Simulation summary

crystal	symmetry	system	theory	remark	top optical phonon [cm⁻¹]	experiment
aluminium diboride (AlB$_2$)	#191	ε_[0001] = +1%, uniaxial	PBEsol	without LO-TO splitting	988	unstrained AlB2 (hexagonal AlB2-type, P6/mmm): highest zone-centre phonon = 980 cm⁻¹ (Raman scattering)
AlGa$_2$In$_2$As$_5$	#44	at the lattice parameters of In$_2$Ga$_2$AlSb$_5$	r²SCAN	without LO-TO splitting	264	-
Zn3Ge5	R-3m	-	PBEsol	without LO-TO splitting	200	-
AuPd4	I4/mmm	-	optB88-vdW	without LO-TO splitting	187	-
wurtzite-stannite CdCu$_2$SiSe$_4$	-	ε_[010] = +3%, uniaxial	SevenNet-l3i5 (machine-learned potential)	without LO-TO splitting	383	-
Sn3Si4Ge7	R3m	-	PBEsol	without LO-TO splitting	385	-
AgGeP	#160	-	PET-OMat-S+D3(BJ) (machine-learned potential)	without LO-TO splitting	424	-
Al$_7$As$_2$Sb$_5$	#160	ε_[11-20] = +2%, uniaxial	r²SCAN	without LO-TO splitting	364	-